Computed values

Crystal, Space group, System, Functional, Remark, Result, experimental value
IrPtSi2 (iridium platinum silicide), "Pmn21, orthorhombic", +1% uniaxial strain along [100], r²SCAN, -, volume per atom 15 Å^3/atom, -
Mg2ZnO3 (magnesium zinc oxide), "P3m1, trigonal", -0.8% biaxial strain in the (0001) plane, rigid-ion Morse (force field), -, volume per atom 12 Å^3/atom, -
ordered In0.5Ga0.25Al0.25N, "P3m1, trigonal", P3m1 order with 40% unlike pairs, GGA-PBE, -, computed Eg 0.7 eV, -
ordered Ga0.2Al0.8P0.8As0.2, "R3m, rhombohedral", -, r²SCAN, -, E_form -0.7 eV atom⁻¹, -
ordered Hf0.5Zr0.5O2, "P-4m2, tetragonal", -3% biaxial strain in the (001) plane, HSE06@PBE, -, computed Eg 6.3 eV, -
ordered In0.25Ga0.75Se0.5S0.5, "P3m1, trigonal", +2% uniaxial strain along [11-20], optB88-vdW, -, harmonic average of the effective mass of holes over crystal directions 0.242 m_0, -
CsAg2I3 (cesium silver iodide), "Cmcm, orthorhombic", -, GGA-PBEsol, -, volume per atom 39 Å^3/atom, CsAg2I3 (Pnma): volume = 39.52 Å³/atom (diffraction)
ordered GeS1.5Se0.5, -, isolated sheet, r2SCAN+rVV10, doubtful: it includes the strain energy of another functional's geometry, E_form -0.2 eV atom⁻¹, -
ordered Ta0.25Nb0.75P, "Pm, monoclinic", -, MACE-MPA-0 (machine-learned potential), -, volume per atom 17 Å^3/atom, -
hunchunite (Au2Pb), -, -, GGA-PBE, -, bulk modulus K 87 GPa, -
Y3Mn8C6 (yttrium manganese carbide), "Fmmm, orthorhombic", -, GGA-PBE, -, magnetic moment 0.0 Bohr magnetons per atom, -
TaSiAs, "P4/nmm, tetragonal", -0.5% biaxial strain in the (001) plane, GGA-PBEsol, -, volume per atom 16 Å^3/atom, unstrained TaSiAs (P4/nmm): volume = 16.03 Å³/atom (diffraction)
ordered Sn0.125Si0.375Ge0.5, "Amm2, orthorhombic", +2.4% uniaxial strain along [010], r²SCAN, doubtful: so small a gap may close between the k-points, computed Eg 0.1 eV, -
InGaS3, R-3, -, MACE-MPA-0 (machine-learned potential), -, volume per atom 21 Å^3/atom, -
Ge2Si, "C2/m, monoclinic", "+1% biaxial strain in the (001) plane, other dimensions held", PET-MAD-S 1.6 (machine-learned potential), without LO-TO splitting, highest phonon wavenumber at q = 0 (without LO–TO splitting) 444 cm-1, -
ordered PbCd1.5Zn0.5Se3, "P4/mmm, tetragonal", at 1 GPa, PET-OMAD-S (machine-learned potential), -, volume per atom 23 Å^3/atom, -